| Compound | Space group | Case | Method | Remark | Result | expt. |
|---|---|---|---|---|---|---|
| PtPd14Cu | Amm2 | neutral Pt-on-Pd antisite (site 1 of 7), 48-atom cell | HISS | - | near-Fermi-level density of states (DOS, window half-width ≈ 0.4 eV) 1.012 states/eV per atom | - |
| Au5Cu intermetallic | - | (010) thin film, about 8 Å thick ({11-20} on the underlying hexagonal axes), with Li for the outermost Au | vdW-DF-cx | - | near-Fermi-level density of states (DOS, window half-width ≈ 0.2 eV) 0.344 states/eV per atom | - |
| Ca7Pd2Au2 intermetallic | Imm2 | (010) face, 7.6 Å film | HSE06 | - | calculated bandgap 0.00 eV | - |
| ordered Hf0.375Zr0.625N | P-1 | O_N center (site 2 of 4), 1 in 16 | PBEsol | - | substitutional energy -1.20 eV | - |
| TaW3GeSi7 | P4mm | - | HSE06 | - | elastic stiffness constant C33 530.5 GPa; elastic stiffness constant C44 220.8 GPa; Poisson's ratio (Voigt–Reuss–Hill average) 0.196 | - |
| cinnabar-phase cadmium(II) telluride | - | Hg_Cd center, 1 in 12 | r²SCAN0 | - | calculated width of the largest electronic gap close to EF 1.554 eV; calculated gap between the highest occupied and lowest unoccupied levels 1.554 eV | undoped CdTe (phase not stated): band gap = 1.44 eV (300 K, direct; zincblende and wurtzite not distinguished) |
| iron cobalt silicide Fe5Co6Si | Immm | neutral V_Co center (14-fold site), 24-atom cell | GAM | - | near-Fermi-level density of states (DOS, window half-width ≈ 0.4 eV) 0.477 states/eV per atom; spin polarization around the Fermi energy -36.23 %; total spin magnetic moment of the cell 47.68 μB; largest single-site spin moment (m_max) 3.023 μB | - |
| manganese rhodium selenide Mn3Rh2Se8 | C2/m | - | PBEsol | not the ground state | volume 20.6 A^3/atom | - |
| ZrTiSe4 | P2/m | Hf substituting for Zr, 1 in 4 | r²SCAN+D3(BJ)-ATM | - | substitutional energy 0.06 eV | - |
| lithium thallium bromide Li3Tl2Br5 | C2/m | neutral V_Br center (site 3 of 3), 30-atom cell, from the pure elements | HSE06 | doubtful: it includes the strain energy of another functional's geometry | ΔEf 3.29 eV | - |
| MgMnCo3O8 | C2 | neutral He interstitial, 26-atom cell | N12 | - | total spin magnetic moment of the cell 8 μB; largest single-site spin moment (m_max) 2.592 μB | - |
| HfTiBi intermetallic | Pnma | (100) face, 10.9 Å film | rev-vdW-DF2 | - | electron work function 3.21 eV | - |
| In2BSb3 | I-4m2 | - | r²SCAN | - | a 4.267 Å; cell parameter along the c axis 19.09 Å | - |
| monoclinic zinc molybdenum oxide | - | Mn_Mo center, 1 in 4 | r²SCAN | - | substitutional energy 4.39 eV | - |
| Pt2Ni3Sn4 intermetallic | P3m1 | (11-20) face, 6.2 Å film | r²SCAN | - | specific surface energy 1.17 J m⁻² | - |
| zirconium vanadium indium carbide Zr3VIn2C2 | P3m1 | P_C center (next to 3 V and 3 Zr), 1 in 8 | HSE06 | doubtful: it includes the strain energy of another functional's geometry | substitutional energy -1.18 eV | - |
| Mg4AlSn intermetallic | P4/mmm | neutral V_Sn center, 24-atom cell | PBEsol | - | near-Fermi-level density of states (DOS, window half-width ≈ 0.4 eV) 0.394 states/eV per atom | - |
| Mn2Ga2Sn intermetallic | P-3m1 | (10-10) face, 11.3 Å film | PBEsol | - | electron work function 4.40 eV | - |
| niobium nitride Nb3N | Pnma | (100) face, 8.2 Å film | PBEsol | - | electron work function 3.73 eV | - |
| ordered La4Ge2.5Sn0.5 | I-4 | - | r²SCAN | - | near-Fermi-level density of states (DOS, window half-width ≈ 0.4 eV) 0.410 states/eV per atom | - |
| Bi2Al4O9 | Pbam | - | HSE06 | - | calculated width of the largest electronic gap close to EF 4.097 eV; calculated gap between the highest occupied and lowest unoccupied levels 4.097 eV | - |
| RbCuCl3 (rubidium copper trichloride) | I4/mmm | neutral V_Cl center (6-fold site), 40-atom cell, from the pure elements | r²SCAN+D4 | - | ΔEf 1.01 eV | - |
| Fe3Pd2Pt2Ni2 | Cm | - | r²SCAN | - | mean nearest-neighbour (NN) distance of platinum for a coordination number of 12 2.666 Å; mean nearest-neighbour (NN) distance of palladium for a coordination number of 12 2.666 Å | - |
| 8H-zinc monosulfide | - | Nb_Zn center (site 2 of 4), 1 in 24 | r²SCAN | doubtful | substitutional energy 2.66 eV | - |
| SnSi2Ge3 | C2/m | - | SCAN+rVV10 | doubtful: it includes the strain energy of another functional's geometry | formation energy 0.09 eV/atom | - |
| Fr2HgF2Cl2 | I4/mmm | (100) surface, 12.4 Å film | HSE06 | - | mean nearest-neighbour distance 2.623 Å; geometric slab thickness excluding atomic radii 10.43 Å; shortest nearest-neighbor distance 2.403 Å | - |
| SnBr2 (tin dibromide) | Pnma | neutral V_Br center (2-fold site), 24-atom cell, Sn-rich | MACE-MPA-0 (machine-learned potential) | doubtful: it includes the strain energy of another functional's geometry | ΔEf 0.89 eV | - |
| (100) MgBiS2Br surface | C2/m | 12.6 Å film | vdW-DF-C09 | - | E_vac − E_CBM 3.99 eV | - |
| La2Ru3CoGa4 intermetallic | P-4m2 | neutral V_Ru center (site 1 of 3), 30-atom cell, from the pure elements | r²SCAN+rVV10 | - | ΔEf 0.41 eV | - |
| platinum silicide Pt2Si3 | P63/mmc | Rh_Si center (6-fold site), 1 in 18 | r²SCAN | - | substitutional energy 0.35 eV | - |
| InAl2P2As | I-4m2 | - | HSE06 | - | calculated bandgap 2.18 eV | - |
| AcOCl (actinium oxychloride) | P4/nmm | - | r²SCAN | - | a 4.257 Å; cell parameter along the c axis 7.132 Å | a = 4.25, c = 7.08 Å |